Compound & Space group & Case & Method & Remark & Result & expt. \\
\hline
Ag1 Cl4 Cs5 & I4/mmm, no. 139 & ε = +1.6% along [001], all other strain components zero & DFT (r2SCAN) & without LO-TO splitting & top zone-centre optical mode 127 cm^-1 & - \\
Mo2 Si4 Ta1 Ti1 & Pmm2, no. 25 & - & hybrid DFT (HSE06) & - & volume 14.7 A^3/atom & - \\
Ge6 S2 Se3 Te1 & C2/m, no. 12 & - & DFT (PBEsol) & - & lowest zone-centre optic mode frequency (negative when imaginary) -71.55 cm^-1 & - \\
F4 H2 Hg1 & C2/m, no. 12 & pressurized to 6 GPa & rVV10 & - & volume 10.3 A^3/atom & - \\
CdZnS2 & R3m & - & DFT (r2SCAN) & without LO-TO splitting & top zone-centre optical mode 338 cm^-1 & - \\
Al1 Au1 Nb1 & I4mm, no. 107 & - & DFT (PBEsol) & - & bulk elastic modulus 170 GPa & - \\
AgRhCu3 & P2/m & - & DFT (r2SCAN) & - & bulk elastic modulus 162 GPa & - \\
1T-HfS2 & P-3m1 & +0.75% uniaxial strain along [11-20] & r2SCAN+D3(BJ) & - & strain energy 0.519 meV atom⁻¹; stress along the uniaxial loading direction (positive for tension) 1.083 GPa & - \\
Ni2 Ti1 & Fd-3m, no. 227 & +1.6% [001] uniaxial strain & DFT (PBEsol) & - & lowest zone-centre optic mode frequency (negative when imaginary) -40.18 cm^-1 & - \\
Cu3N & Pm-3m & +0.75% biaxial strain in the (001) plane & DFT (r2SCAN) & - & volume 13.7 A^3/atom & unstrained Cu3N (Pm-3m): volume = 13.87 Å³/atom (diffraction) \\
VAu2 & I4/mmm & - & HISS & not the ground state; doubtful; without LO-TO splitting & top zone-centre optical mode 204 cm^-1 & - \\
Rh1 Ru1 & P-6m2, no. 187 & - & DFT (r2SCAN) & - & a-axis length 2.707 Å; lattice parameter c 4.303 Å; crystal density 12.41 g/cm³; average nearest-neighbor distance ⟨d_NN⟩ 2.659 Å & - \\
CrRh4 & I4/m & - & rev-vdW-DF2 & - & net magnetic moment μ 0.31 μB per atom & - \\
Co2 Ga1 Hg3 Ni2 & Fmmm, no. 69 & - & DFT (r2SCAN) & - & volume 14.7 A^3/atom & - \\
Rh3 Ru1 & I4/mmm, no. 139 & - & DFT (PBEsol) & - & electron-phonon resistivity at 300 K 7.2 μΩ-cm & - \\
Bi2 Ca1 F10 Sr1 & C2, no. 5 & - & DFT (r2SCAN) & - & m_h* (harmonic average over directions) 2.235 m0; max. Γ phonon freq. (computed cell) 431.1 cm^-1 & - \\